DFT results

formula & space group & system & method & remark & calculated band gap [eV] & experiment \\
\hline
Pd2PtFe & P3m1 & - & r2SCAN & - & 0.00 & - \\
ordered Sn0.2Si0.8 & I-4m2 & - & PBEsol & doubtful: the gap is so narrow that the bands may be crossed or inverted & 0.11 & - \\
delafossite CuYO2 & R-3m & (0001) in-plane biaxial strain of +1% & PBEsol & - & 2.58 & unstrained CuYO2 (phase not stated): optical gap = 3.5 eV \\
BiSb3S2Se2Te2 & Pm & -3.6% uniaxial strain along [100], other dimensions held & GLLB-SC & - & 0.64 & - \\
BaCu3O4 & Cmmm & -0.75% uniaxial strain along [100] & PBEsol+DMFT & - & 0.00 & - \\
double perovskite DyBa2SbO6 & - & - & GAM & - & 0.00 & band gap = 4.52 eV (UV-Vis reflectance) \\
ordered W0.5Mo0.5VSe4 & Cm & (100) in-plane biaxial strain of -2.4%, no out-of-plane cell relaxation & r2SCAN+D3(BJ) & - & 0.00 & - \\
osmium hexafluoride & P-31m & - & rev-vdW-DF2 & - & 0.00 & - \\
C7H6Bi2 & P21 & - & DSH & - & 2.39 & - \\
rutile tin dioxide & P42/mnm & (100) in-plane biaxial strain of +3%, no out-of-plane cell relaxation & B3LYP & - & 2.42 & unstrained SnO2 (P42/mnm): band gap = 3.5 eV (approximate) \\
HgAgPS4 & I-4 & constrained to the NaHgPS4 lattice & r2SCAN+rVV10 & - & 1.34 & unstrained HgAgPS4 (Pc): band gap = 2.63 eV (optical band gap) \\
HgIn4As4Te & R3m & - & HSE06 & - & 0.00 & - \\